{"formula": "ThNiIrGa₂", "sg": "P4/nmm, tetragonal", "case": "(112)-oriented surface", "xc": "r2SCAN meta-GGA", "r²SCAN ΔE_ads(H) [eV]": -0.65, "r2SCAN-calculated adsorption energy E_ads for CH₃ [eV]": 0.58, "r2SCAN adsorption energy of H relative to that of CH₃ [eV]": -1.22}
{"formula": "Ti₉N₁₀", "sg": "Cmmm, orthorhombic", "case": "(001)-oriented surface", "xc": "r2SCAN meta-GGA", "surface energy γ [J m-2]": 1.39}
{"formula": "SrSnF₄", "sg": "P4/nmm, tetragonal", "xc": "r2SCAN+rVV10", "modulus of elasticity in shear [GPa]": 18, "Young modulus [GPa]": 46}
{"formula": "NaCuZnSiS₄", "sg": "I4̄, tetragonal", "xc": "r2SCAN meta-GGA", "density ρ [g cm⁻³]": 3.19, "energy above the convex hull of competing phases [meV per atom]": 83, "E_coh [eV per atom]": 3.69}
{"formula": "K3NaSn4O6", "sg": "R3", "xc": "HSE06 hybrid DFT", "calculated band gap [eV]": 1.61}
{"formula": "Ti₃O", "sg": "Pmma, orthorhombic", "xc": "r2SCAN meta-GGA", "atomic volume [Å3/atom]": 13.4, "measured": "Ti3O (P-31c): volume = 13.72 Å³/atom (diffraction)"}
{"formula": "IrGa₃₂As₇P₂₄", "sg": "P4̄3m, cubic", "xc": "r2SCANh", "calculated band gap [eV]": 1.95}
{"formula": "Lu2Ti2O5Se2", "sg": "R3m", "xc": "HSE06 hybrid DFT", "calculated band gap [eV]": 0.00}
{"formula": "Sr2IrGa", "sg": "Amm2", "xc": "r2SCAN meta-GGA", "magnetic moment per atom [Bohr magnetons per atom]": 0.00}
{"formula": "Hf₅Ge₄", "sg": "Pnma, orthorhombic", "case": "(121)-oriented surface", "xc": "r2SCAN meta-GGA", "work function Φ [eV]": 4.21}
{"formula": "TlNbO4", "sg": "P2/c", "xc": "PBE0", "ΔHf [eV per atom]": -1.90}
{"formula": "Cu₃HgTeI₃", "sg": "R3m, rhombohedral", "xc": "r2SCAN meta-GGA", "modulus of elasticity in shear [GPa]": 14, "Young modulus [GPa]": 36}
{"formula": "AlV₂Se₄", "sg": "P2₁/m, monoclinic", "xc": "r2SCAN+rVV10", "largest local moment [Bohr magnetons]": 2.22, "net magnetization [T]": 0.00, "absolute spin polarisation at the Fermi level [%]": 0.00, "energy change from FM to the most stable non-FM ordering [meV per magnetic atom]": -26}
{"formula": "sodium aluminate", "sg": "Cm, monoclinic", "xc": "r2SCAN meta-GGA", "ΔHf [eV per atom]": -2.79, "measured": "NaAlO2 (Pna21): formation enthalpy = -273 kcal/mol (298 K)"}
{"formula": "delafossite silver ferrite", "sg": "R3̄m, rhombohedral", "xc": "r2SCAN+U", "density ρ [g cm⁻³]": 6.51, "energy above the convex hull of competing phases [meV per atom]": -30, "measured": "density = 6.39 g/cm³ (delafossite, single crystal, Berman balance in toluene)"}
{"formula": "MnCo₄Al₅", "sg": "R3̄m, rhombohedral", "case": "neutral missing Mn atom (v(Mn)), Mn-rich", "xc": "r2SCAN meta-GGA", "defect formation energy [eV]": 0.25}
{"formula": "TiTa₆V₁₂WS₃₈", "sg": "P3̄, trigonal", "xc": "r2SCAN meta-GGA", "compression modulus [GPa]": 39}
{"formula": "Bi₁₅MoSb₁₆Te₄₈", "sg": "Cm, monoclinic", "xc": "r2SCAN+rVV10", "density ρ [g cm⁻³]": 6.95, "energy above the convex hull of competing phases [meV per atom]": 11, "E_coh [eV per atom]": 2.81}
{"formula": "SrIr₈O₂₀", "sg": "P4̄2₁m, tetragonal", "xc": "r2SCAN meta-GGA", "largest local moment [Bohr magnetons]": 0.37, "net magnetization [T]": 0.00, "energy change from FM to the most stable non-FM ordering [meV per magnetic atom]": -35}
{"formula": "Be4ZrN4", "sg": "C2/c", "xc": "r2SCAN meta-GGA", "magnetic moment per atom [Bohr magnetons per atom]": 0.00}
{"formula": "Heusler AgAuZn₂", "case": "(110)-oriented surface", "xc": "r2SCAN meta-GGA", "surface energy γ [J m-2]": 0.95}
{"formula": "FeAg₆Al₂", "sg": "I4/mmm, tetragonal", "xc": "r2SCAN meta-GGA", "atomic volume [Å3/atom]": 15.8}
{"formula": "WB₆O₁₂", "sg": "R3̄, rhombohedral", "case": "(022̄1)-oriented surface", "xc": "r2SCAN meta-GGA", "VBM depth below vacuum [eV]": 8.09}
{"formula": "Lu₇AgGe₄O₂₀", "sg": "P1, triclinic", "xc": "r2SCAN meta-GGA", "ΔHf [eV per atom]": -2.80}